[rigid-ion Morse (force field)] tetragonal SrCaTi2O6 in P4/mmm, 1/1 superlattice: volume = 11.7 Å³/atom
[r2SCAN] cubic Mo3Rh in Pm-3n: formation energy = 0.01 eV/atom
[PBEsol] AgLaPdPtAl2 in P2/m, 1 + 1 superlattice: volume = 18.9 Å³/atom
[optPBE-vdW] BaAuP in I-4m2: density of states within about 0.4 eV of the Fermi level = 0.271 states/eV per atom
[AM05] rhombohedral Ta2Cr3Co in R-3m (remark: doubtful): net magnetic moment = 0.13 μB/atom
[PBEsol+SOC] tetragonal ditantalum silicide (Ta2Si) in I4/mcm: volume = 15.8 Å³/atom
[HSE06] hexagonal BaSrAu2Si2 in P-6m2, 4/4 superlattice (remark: doubtful: it includes the strain energy of another functional's geometry): formation energy = -0.59 eV/atom
[r2SCAN] tetragonal Cu2AuGaSe2S2 in P-42m, 2/2 superlattice: density of states within about 0.4 eV of the Fermi level = 0.567 states/eV per atom
[PET-OMat-S (machine-learned potential)] Co2Ni2In2BiSb in Pm, 1 + 1 superlattice: shear modulus (Hill average) = 37.61 GPa, Young's modulus (Hill average) = 100.4 GPa, highest zone-centre vibration of the computed cell = 230.1 cm⁻¹, Poisson's ratio (Hill average) = 0.335, longitudinal speed of sound in a polycrystal = 4.044 km/s, transverse speed of sound in a polycrystal = 2.014 km/s
[r²SCAN+SOC] monoclinic HfZrN in P2/m (remark: doubtful: it includes the strain energy of another functional's geometry): formation energy = -1.36 eV/atom
[PET-MAD-S 1.6 (machine-learned potential)] NiAs-type aluminum monophosphide: bulk modulus = 100 GPa; vs experiment: AlP (F-43m): bulk modulus 95 GPa
[HSE06] AuInGeS4 in I-4: computed band gap = 2.07 eV
[rSCAN] cubic CuAl in Pm-3m: density of states within about 0.4 eV of the Fermi level = 0.300 states/eV per atom
[MACE-MPA-0 (machine-learned potential)] tetragonal AgCuAuI4 in I-4: volume = 35.9 Å³/atom
[PET-OMAD-S (machine-learned potential)] lautite (CuAsS): volume = 18.9 Å³/atom; vs experiment: volume 19.35 Å³/atom (298 K, diffraction)
[r²SCAN+rVV10] CaMgPN3 in Cm, 1 + 1 superlattice: onset of strong absorption (10 per μm) = 4.538 eV, reflectance at 589 nm = 13.25 %, refractive index at 589 nm = 2.145, extinction coefficient at 589 nm = 0.000, refractive index at 193 nm = 2.505, extinction coefficient at 193 nm = 0.886